DFT results

With PET-OMAD-S (machine-learned potential), we obtain for AlLuO8Ta2 (space group P2/m) a volume of 11.5 Å³ per atom.
With rVV10, we obtain for rhombohedral Bi2Te3 (space group R-3m) a volume of 36.1 Å³ per atom. When it is measured, the volume is 33.87 Å³/atom (diffraction).
Calculations on ordered Ga0.2Al0.8P0.4As0.6 (space group I-4m2) (+1.5% [110] uniaxial strain) with rev-vdW-DF2 yield a volume of 22.3 Å³ per atom.
Calculations on BIr2LaZn2 (space group P4/mmm) with GGA-PBEsol yield a volume of 16.1 Å³ per atom.